Calculated properties

## CdPb4S3Se2 (space group R3m, No. 160)
AM05 results
remark: doubtful
mean electron effective mass: 0.15 electron masses

## C4Br4S3 (space group P-1)
r2SCAN+rVV10 results
formation energy: 0.06 eV per atom

## BaAlGeH (space group P3m1), +1.5% uniaxial strain along [0001]
DFT (PBEsol) results
remark: without LO-TO splitting
highest zone-center phonon frequency: 1241 cm⁻¹
expt.: unstrained BaAlGeH (P3m1): highest zone-centre phonon 1250 cm⁻¹ (powder, infrared and inelastic neutron scattering)

## Rb2NaSmCl6 (space group Fm-3m)
SCAN+rVV10 results
computed band gap: 0.00 eV

## Os2Y2CGe2 (space group C2/m, No. 12)
DFT (PBEsol) results
density of states within about 0.2 eV of the Fermi level: 0.369 states/eV per atom

## Al6Co (space group R-3m, No. 166)
PBEsol+SOC results
density of states within about 0.2 eV of the Fermi level: 0.454 states/eV per atom
largest spin moment on one atom: 0.518 μB
largest orbital moment on one atom, in size: 0.017 μB

## NiCo2Fe5 (space group P42/mmc, No. 131)
DFT (PBEsol) results
density: 8.578 g/cm³
mean distance to the nearest neighbour: 2.424 Å
lattice constant a: 5.591 Å
lattice constant c: 5.646 Å

## V3B4 (space group Immm, No. 71), at a pressure of 6 GPa
LDA (VWN) results
density of states within about 0.2 eV of the Fermi level: 0.405 states/eV per atom

## Ca4Sr2SeTe5 (space group C2/m, No. 12), uniaxial strain ∥ [010]: -2%
HSE06 hybrid DFT results
lattice constant a: 7.892 Å
lattice constant b: 13.35 Å
lattice constant c: 7.887 Å
density: 4.451 g/cm³
mean distance to the nearest neighbour: 3.131 Å
shortest distance from Te to its first shell of neighbours: 3.146 Å

## AgCuBi2O2S2 (space group P-4m2)
WC results
mean electron effective mass: 0.23 electron masses

## Cr2MnSiSe6 (space group R3, No. 146), (0001) plane strained biaxially by +2%
r2SCAN meta-GGA results
largest spin moment on one atom: 4.431 μB
energy relative to the unstrained cell: 7.171 meV/atom
mean in-plane stress, positive in tension: 2.723 GPa

## Co6Hf4CdMg3 (space group Pm, No. 6)
rVV10 results
computed band gap: 0.00 eV

## MnFe2 (space group Cmcm)
MACE-MPA-0 (machine-learned potential) results
lowest optical phonon at the zone centre (negative if imaginary): 113.7 cm⁻¹

## MoSe2 (space group C2/m, No. 12), at a pressure of 1 GPa
GFN1-xTB (tight binding) results
remark: doubtful: it relaxed to a cell whose proportions differ from the given one's by over 8%
computed band gap: 0.00 eV
expt.: MoSe2 (2H, P63/mmc) at ambient pressure: band gap 1.1 eV (indirect)

## Ti4Sr3BaO12 (space group Amm2, No. 38)
SG4 results
computed band gap: 1.83 eV
expt.: Ba0.25Sr0.75TiO3 (alloy, Pm-3m): band gap 3.4 eV (film, UV-vis spectrophotometry)

## NiPtOCl2 (space group C2/c)
revTPSS results
remark: doubtful: it includes the strain energy of another functional's geometry
formation energy: -0.33 eV per atom

## Ga2AsTe (space group P63/mmc, No. 194)
DFT (PBEsol) results
remark: doubtful
density of states within about 0.2 eV of the Fermi level: 0.390 states/eV per atom

## Al3In2P5 (space group R3m, No. 160), in the Ga2Al3P5 lattice
DFT (PBEsol) results
mean electron effective mass: 0.33 electron masses

## Ge4SSe3 (space group P4/mmm, No. 123)
r2SCAN meta-GGA results
remark: doubtful: it includes the strain energy of another functional's geometry
formation energy: -0.13 eV per atom

## ZrSiO4 (space group Pmmm, No. 47)
r2SCAN meta-GGA results
volume: 10.6 Å³ per atom
expt.: ZrSiO4 (I41/amd): volume 10.90 Å³/atom (diffraction)

## Hg2PdZr (space group P4/mmm, No. 123)
TPSS results
remark: doubtful
mean Fermi velocity: 3.916 10⁵ m/s

## RuBi2O6 (space group C2/m), -1.6% biaxial strain in the (100) plane
r2SCAN meta-GGA results
density of states within about 0.4 eV of the Fermi level: 0.297 states/eV per atom
energy relative to the unstrained cell: 5.599 meV/atom
mean in-plane stress, positive in tension: -4.101 GPa

## MnCuO2 (space group P-1, No. 2), uniaxial strain ∥ [100]: +1%
HSE06 hybrid DFT results
largest spin moment on one atom: 3.765 μB
expt.: unstrained MnCuO2 (triclinic, magnetically ordered, P-1): ordered moment 3.05 μB (powder, for Mn, earlier neutron diffraction)

## Ni3Cr (space group Pmmm, No. 47), (001) plane strained biaxially by +1%
optB86b-vdW results
remark: doubtful: the cells may be in different spin or electronic states, so their differences needn't come from the stated change
density of states within about 0.2 eV of the Fermi level: 1.328 states/eV per atom

## AlNiCoSi2 (space group P21/m, No. 11)
r2SCAN meta-GGA results
density: 5.440 g/cm³
mean distance to the nearest neighbour: 2.266 Å

## VS (space group I41md, No. 109)
M11-L results
density of states within about 0.2 eV of the Fermi level: 0.916 states/eV per atom
mean Fermi velocity: 2.422 10⁵ m/s

## Sb (space group Im-3m), at 2 GPa
LDA (VWN) results
computed band gap: 0.00 eV
expt.: Sb (amorphous) at ambient pressure: band gap 0.1 eV

## Y6P2SbAs3 (space group Cm)
r2SCAN meta-GGA results
volume: 24.9 Å³ per atom

## IrMn3Ag2 (space group Pm)
DFT-LDA results
density of states within about 0.2 eV of the Fermi level: 0.783 states/eV per atom
spin polarisation near the Fermi level: -4.90 %
largest spin moment on one atom: 3.376 μB

## O (space group Cmcm)
r2SCAN+rVV10 results
onset of strong absorption (10 per μm): 1.354 eV
reflectance at 589 nm: 45.01 %
refractive index at 589 nm: 3.861
extinction coefficient at 589 nm: 2.112
refractive index at 193 nm: 3.416
extinction coefficient at 193 nm: 0.755
expt.: O2 (solid): refractive index 1.25 (4 K)

## ThSi2-type YSi2
DFT-LDA results
formation energy: -0.64 eV per atom

## Al2LuCNO (space group R-3m, No. 166)
vdW-DF-cx results
computed smallest direct gap: 1.165 eV